Calculated properties

formula  space group  case  method  remark  result  expt.
Cu$_{2}$ZnAlSe$_{4}$  I$\bar{4}$2m, tetragonal  neutral native Se interstitial (Se$_{i}$), 32-atom cell  r2SCAN+SOC  -  density of states within about 0.4 eV of the Fermi level 0.467 states/eV per atom  -
In5Ga2P7  R3m  Sn substituting for Ga (site 1 of 2), 1 in 6  r2SCAN meta-GGA  -  calculated widest gap near the Fermi level 0.514 eV; calculated gap between filled and empty levels 0.000 eV  -
CsRhSe2  P-3m1  neutral Rh interstitial, 36-atom cell  r2SCAN meta-GGA  -  largest shift of a host atom 0.742 Å  -
Rb$_{2}$RhF$_{6}$  P$\bar{3}$m1, trigonal  neutral Li interstitial (Li$_{i}$), 27-atom cell  HSE06 hybrid DFT  -  calculated widest gap near the Fermi level 2.278 eV; calculated gap between filled and empty levels 0.123 eV; net spin moment of the cell 2 μB; largest spin moment on one atom 0.698 μB  -
Ru$_{4}$RhNi(11$\bar{2}$0) surface  P3m1, trigonal  6.7 Å film  HSE06 hybrid DFT  -  calculated band gap 0.00 eV  -
B11 TiAg(101) surface  -  8.1 Å film  DFT (PBEsol)  doubtful  density of states within about 0.2 eV of the Fermi level 0.957 states/eV per atom  -
CoPd5  Cmmm  (100) surface, 3.8 Å film  DFT (PBEsol)  -  net magnetic moment 0.66 μB/atom  -
Au$_{8}$Ag  -  (110)-oriented film, about 12 Å thick ({100} on the underlying cubic axes), with Pt for the outermost Au  r2SCAN meta-GGA  -  density of states within about 0.2 eV of the Fermi level 0.715 states/eV per atom  -
MnFe$_{3}$Ni$_{4}$  P2/m, monoclinic  neutral vacant Fe site (Va$_{Fe}$) (next to 3 Fe, 1 Mn and 8 Ni), 32-atom cell  r2SCAN meta-GGA  -  density of states within about 0.4 eV of the Fermi level 0.642 states/eV per atom; spin polarisation near the Fermi level -50.81 %; net spin moment of the cell 54.97 μB; largest spin moment on one atom 3.589 μB  -
LaPd$_{2}$Al$_{2}$  P4/nmm, tetragonal  Zn replacing Pd (Zn$_{Pd}$) (4-fold site), 1 in 16  rev-vdW-DF2  doubtful: it includes the strain energy of another functional's geometry  substitution energy 1.03 eV  -
Ni$_{3}$AgSn$_{2}$Bi(010) surface  Cm, monoclinic  6.3 Å film  r2SCAN+rVV10  -  work function 4.47 eV  -
Co$_{2}$Ni(110) surface  I4/mmm, tetragonal  8.6 Å film  AM05  -  work function 4.51 eV  -
Nb$_{2}$Ru$_{6}$B(111) surface  Fm$\bar{3}$m, cubic  13.6 Å film  PET-OMat-S (machine-learned potential)  -  surface energy 2.31 J/m2  -
BaBiSbO$_{4}$  C2/m, monoclinic  -  HSE06+D3(BJ)  -  calculated band gap 3.80 eV  -
InAlS$_{3}$  Cmc2$_{1}$, orthorhombic  -  rVV10  -  mean electron effective mass 0.24 m_e  -
Sc$_{4}$C$_{3}$  I$\bar{4}$3d, cubic  -  DFT (PBEsol)  -  calculated gap between filled and empty levels 0.193 eV; calculated widest gap near the Fermi level 0.279 eV  -
TiNb2Sb  P42/mmc  neutral Nb vacancy, 32-atom cell, from the pure elements  DFT (PBEsol)  -  formation energy 1.88 eV  -
Sn$_{2}$Se$_{3}$  R$\bar{3}$m, rhombohedral  neutral vacant Se site (Va$_{Se}$) (3-fold site), 35-atom cell, Sn-rich  DFT-LDA  doubtful: it includes the strain energy of another functional's geometry  formation energy 0.45 eV  -
Mg$_{4}$NiO$_{5}$(100) surface  C2/m, monoclinic  17.1 Å film  r2SCAN+rVV10  doubtful: it includes the strain energy of another functional's geometry  surface energy 3.62 J/m2  -
Pd7SnP2  Fmmm  (110) surface, 4.0 Å film  HSE06 hybrid DFT  -  calculated band gap 0.00 eV  -
SrB6  Pm-3m  (110) surface, 8.9 Å film  r2SCAN meta-GGA  -  work function 4.91 eV  SrB6 (Pm-3m): work function 2.67 eV (thermionic emitter)
Ti$_{4}$FeRh(101) surface  P4/mmm, tetragonal  5.7 Å film  DFT (PBEsol)  -  surface energy 2.44 J/m2  -
Ta$_{5}$Ni$_{8}$  R$\bar{3}$m, rhombohedral  -  DFT (PBEsol)  -  lowest optical phonon at the zone centre (negative if imaginary) 66.76 cm⁻¹  -
cubic MgO$_{2}$  -  -  HSE06 hybrid DFT  -  calculated widest gap near the Fermi level 6.518 eV; calculated gap between filled and empty levels 6.518 eV  MgO2 (Pa-3): optical gap 4.41 eV (nanostructure, UV-Vis absorption)